PBEsol gives ordered Hf₀.₅Zr₀.₅TiVRu (P4̄m2, no. 115) (remark: not the ground state) an average volume per atom of 15.8 A^3/atom. PET-OMat-S+D3(BJ) (machine-learned potential) predicts that C₄H₂₀B₄Cl₂N₂O₆ (P1̄, no. 2) (at 2 GPa) has an average volume per atom of 8.4 A^3/atom. r²SCAN predicts that ZrGe₃O₈ (C2/m, no. 12) has an average volume per atom of 10.2 A^3/atom. CHGNet 0.3.0 (machine-learned potential) predicts that AlInBi4Se8 (P2/m) (-2% uniaxial strain along [100]) has an average volume per atom of 27.2 A^3/atom. r2SCAN+rVV10 gives TiNi₅ (Cmmm, no. 65) (-0.75% (001) biaxial strain) an average volume per atom of 10.9 A^3/atom. PBEsol gives FeIn₂S₄ (iron indium sulfide) (I4̄, no. 82) (-1% (110) biaxial strain) an average volume per atom of 23.0 A^3/atom. PET-OMat-S (machine-learned potential) gives TiAlCr₂N₄ (Pmm2, no. 25) (at 4.5 GPa) an average volume per atom of 8.8 A^3/atom. r²SCAN predicts that NaLaSn₂O₆ (P4/mmm, no. 123) has an average volume per atom of 13.2 A^3/atom. mBEEF gives BaSn (R-3m) an average volume per atom of 42.0 A^3/atom. When BaSn (Cmcm) is measured, the volume is 38.53 Å³/atom (diffraction). PET-MAD-S 1.6 (machine-learned potential) predicts that Cu₇PtAu (Imm2, no. 44) (+2.4% (100) biaxial strain) has an average volume per atom of 13.1 A^3/atom. MACE-MPA-0+D3(BJ) (machine-learned potential) predicts that MgCu₂SiS₄ (Pmn2₁, no. 31) has an average volume per atom of 18.4 A^3/atom. Experiment gives it a volume of 18.83 Å³/atom (293 K, diffraction). r2SCAN+D3(BJ) gives CClN (I4mm, no. 107) (at 3 GPa) an average volume per atom of 18.5 A^3/atom. When CClN (Pmmn) at ambient pressure is measured, the volume is 21.63 Å³/atom (diffraction).